HSE06 gives orthorhombic Ag₂NiCl₄ [#74] a largest atomic moment of 1.70 μB, a magnetisation of 0.00 T and a lead of parallel spins over the best other order of -2 meV per magnetic atom.
r²SCAN+U gives orthorhombic CsNa₂FeO₃ [#63] a largest atomic moment of 3.65 μB, a magnetisation of 0.00 T and a lead of parallel spins over the best other order of -157 meV per magnetic atom.
r2SCAN predicts that tetragonal Sr₃Mn₂O₇ [#139] has a largest atomic moment of 2.41 μB, a magnetisation of 0.00 T and a lead of parallel spins over the best other order of -80 meV per magnetic atom.
r²SCAN+U predicts that MgCoO2 [P4/mmm] has a largest atomic moment of 2.57 μB, a magnetisation of 0.00 T and a lead of parallel spins over the best other order of -89 meV per magnetic atom.
r²SCAN+U gives orthorhombic Co₂(TeO₃)F₂ [#62] a largest atomic moment of 2.62 μB, a magnetisation of 0.00 T and a lead of parallel spins over the best other order of -9 meV per magnetic atom.
r2SCAN predicts that hexagonal Er₂CoAl₃ [#194] (remark: 4f moments left out) has a largest atomic moment of 1.23 μB, a magnetisation of 0.00 T, a size of the spin polarisation at Fermi level of 0.00 % and a lead of parallel spins over the best other order of -18 meV per magnetic atom.
r2SCAN gives orthorhombic SrMoO₃ a largest atomic moment of 0.80 μB, a magnetisation of 0.00 T, a size of the spin polarisation at Fermi level of 0.00 % and a lead of parallel spins over the best other order of -108 meV per magnetic atom.
r2SCAN predicts that V8MoCr2 [C2/m] has a largest atomic moment of 1.35 μB, a magnetisation of 0.00 T, a size of the spin polarisation at Fermi level of 0.00 % and a lead of parallel spins over the best other order of -6 meV per magnetic atom.
r²SCAN+U gives monoclinic CaV₃O₆ [#14] a largest atomic moment of 1.52 μB, a magnetisation of 0.54 T and a lead of parallel spins over the best other order of 4 meV per magnetic atom.
r²SCAN+U predicts that triclinic CuFe₂V₃O₁₂ [#2] has a largest atomic moment of 3.94 μB, a magnetisation of 0.00 T and a lead of parallel spins over the best other order of -6 meV per magnetic atom.
r2SCAN predicts that cubic Ti₂TcCo [#225] has a largest atomic moment of 1.00 μB, a magnetisation of 0.00 T, a size of the spin polarisation at Fermi level of 0.00 % and a lead of parallel spins over the best other order of -27 meV per magnetic atom.
In the lab, U2N2S (P-3m1) shows an ordered moment of 1.4 μB (for U, 4 K, neutron diffraction). r2SCAN gives trigonal U₂N₂S [#164] a largest atomic moment of 1.51 μB, a magnetisation of 0.00 T, a size of the spin polarisation at Fermi level of 0.00 % and a lead of parallel spins over the best other order of -10.2 meV per magnetic atom.